| Formula | Space group | Case | expt. | Functional | Remark | Result |
|---|---|---|---|---|---|---|
| zinc-blende BP | F-43m | - | Poisson's ratio 0.19, microindentation hardness 37 GPa (sphalerite, low-temperature form), Debye temperature 985 K | GFN1-xTB (tight binding) | - | Poisson's ratio from the Hill-averaged bulk and shear moduli 0.175; Vickers hardness (empirical model) 20.38 GPa; longitudinal acoustic velocity (polycrystalline average) 10.88 km/s; polycrystalline shear wave velocity 6.824 km/s; elastic Debye temperature θ_D 978.0 K |
| GeSi11 | Cm | - | - | Tersoff (force field) | - | elastic Debye temperature θ_D 545.3 K |
| Pb3HgTaP4 | P-43m | at 8 GPa | - | DFT (PBEsol) | - | N(E) within ~0.2 eV of E_F 0.421 states/eV per atom |
| AuCuSn2 | Pnnm | +2% uniaxial strain along [010] | - | r2SCAN meta-GGA | - | distance from Cu to its farthest first-shell neighbor 2.887 angstrom |
| CdInAlO4 | R3m | +1% uniaxial strain along [0001] | - | DFT (PBE) | - | unit cell dimension a 3.349 angstrom; c-axis length 27.54 angstrom; theoretical density 5.924 g/cm^3; average nearest-neighbor distance ⟨d_NN⟩ 2.024 angstrom; minimum first-shell coordination distance d_min of Al 1.867 angstrom; distance from Al to its farthest first-shell neighbor 1.934 angstrom |
| ZnAl2S2Se2 | Cmm2 | - | - | DFT-LDA | - | electron effective mass 0.33 m₀ |
| CdHgAsI | R3m | -2% biaxial strain in the (0001) plane | - | DFT-LDA | - | unit cell dimension a 4.349 angstrom; c-axis length 22.55 angstrom; theoretical density 6.944 g/cm^3; average nearest-neighbor distance ⟨d_NN⟩ 2.615 angstrom; minimum first-shell coordination distance d_min of Cd 2.517 angstrom; distance from Cd to its farthest first-shell neighbor 2.517 angstrom |
| NbWV2Si4 | Pmm2 | - | - | rev-vdW-DF2 | doubtful: it includes the strain energy of another functional's geometry | formation energy per atom -0.23 eV per atom |
| Fe (elemental iron) | Fm-3m | +4.5% isotropic strain within the (110) plane | - | MACE-MPA-0 (machine-learned potential) | - | strain energy 6.296 meV per atom; average in-plane normal stress (+ tensile, − compressive) 1.253 GPa |
| kesterite-type copper zinc tin sulphide | - | +1% strain applied along the [001] axis | unstrained Cu2ZnSnS4 (I-4): volume 20.02 Å³/atom (293 K, diffraction) | DFT (PBEsol) | - | V/N 19.5 Å^3/atom |
| CdI2-type iron diiodide | - | biaxially strained by +3% in the (0001) plane, cell otherwise fixed | unstrained FeI2 (CdI2 type, P-3m1): ordered moment 3.7 μB (for Fe) | rev-vdW-DF2 | - | N(E) within ~0.4 eV of E_F 1.021 states/eV per atom; highest spin moment of any atom 3.364 μB; strain energy 11.46 meV per atom; average in-plane normal stress (+ tensile, − compressive) 1.896 GPa |
| NiZrO3 | R-3 | - | - | DFT (PBEsol) | - | highest spin moment of any atom 1.514 μB |
| MnSnNBi | P3m1 | - | - | DFT (PBEsol) | not the ground state | formation energy per atom 0.30 eV per atom |
| Ge4SSe3 | Pm | - | - | rev-vdW-DF2 | - | electron effective mass 0.24 m₀ |
| WCrO6 | P4/mmm | at 3 GPa | - | DFT (PBEsol) | doubtful | unit cell dimension a 5.197 angstrom; c-axis length 3.713 angstrom; theoretical density 5.495 g/cm^3; average nearest-neighbor distance ⟨d_NN⟩ 1.811 angstrom; average distance from the Cr site to its 6 nearest neighbors 1.808 angstrom |
| InGa3Al2Sb6 | Cm | -2.4% strain applied along the [010] axis | - | DFT (PBEsol) | - | unit cell dimension a 22.93 angstrom; cell parameter along the b axis 4.281 angstrom; c-axis length 7.651 angstrom; theoretical density 5.214 g/cm^3; average nearest-neighbor distance ⟨d_NN⟩ 2.653 angstrom; minimum first-shell coordination distance d_min of Sb 2.620 angstrom |
| Sr2ScRuO6 | R-3 | - | - | MACE-MPA-0 (machine-learned potential) | - | formation energy per atom -2.62 eV per atom |
| Ir3Si | Pm-3m | cell parameters taken from Ni3Si | - | SevenNet-l3i5 (machine-learned potential) | - | softest optical mode frequency at q = 0 (negative if unstable) 144.2 cm^-1 |
| D022 titanium trialuminide | I4/mmm | - | - | DFT (PBE) | - | softest optical mode frequency at q = 0 (negative if unstable) 197.2 cm^-1 |
| CdIn2GeO6 | P-6m2 | - | - | HSEsol | - | calculated VBM–CBM gap 0.00 eV |
| Ni3Sn2Bi2 | Cm | +3% uniaxial strain along [100], other dimensions held | - | DFT (PBEsol) | - | average nearest-neighbor distance ⟨d_NN⟩ 2.644 angstrom; minimum first-shell coordination distance d_min of Ni 2.551 angstrom; distance from Ni to its farthest first-shell neighbor 2.953 angstrom |
| Ga3AlAsSb3 | P3m1 | - | - | SevenNet-l3i5 (machine-learned potential) | - | formation energy per atom -0.17 eV per atom |
| Ca2RuO4 (dicalcium ruthenate) | Cmce | - | - | DFT (PBEsol) | - | unit cell dimension a 12.45 angstrom; cell parameter along the b axis 5.235 angstrom; c-axis length 5.238 angstrom; theoretical density 4.771 g/cm^3; average nearest-neighbor distance ⟨d_NN⟩ 2.053 angstrom |
| PbCaTa2O6 | I-42m | - | - | MACE-MPA-0 (machine-learned potential) | - | formation energy per atom -2.58 eV per atom |
| In4GaScN6 | Cm | - | - | DFT (PBEsol) | - | electron effective mass 0.15 m₀ |
| HgZn2SeTe2 | P3m1 | -2.4% isotropic strain within the (0001) plane | - | PET-OMat-S (machine-learned potential) | - | strain energy 8.033 meV per atom; average in-plane normal stress (+ tensile, − compressive) -1.859 GPa |
| AgCrHfS4 | P2/m | +1.6% uniaxial strain along [100] | - | PET-OMat-S (machine-learned potential) | - | V/N 20.6 Å^3/atom |
| MgZrCSe | P3m1 | - | - | vdW-DF | doubtful | hole effective mass (harmonic mean over directions) 5.309 m₀ |
| In2As3Al3N8 | Pm | - | - | DFT (PBEsol) | doubtful: it includes the strain energy of another functional's geometry | formation energy per atom -0.38 eV per atom |
| Ge3SiO8 | C2/m | -2.4% strain applied along the [100] axis | - | DFT (PBEsol) | - | distance from Si to its farthest first-shell neighbor 1.821 angstrom; average transverse strain 0.738 % |
| CaMnSi3O8 | Pc | - | - | PBE+U | - | net magnetic moment μ 0.39 Bohr magnetons per atom |
| MnCoNiGe | F-43m | cell parameters taken from MnRhNiGe | - | revPBE | - | calculated VBM–CBM gap 0.00 eV |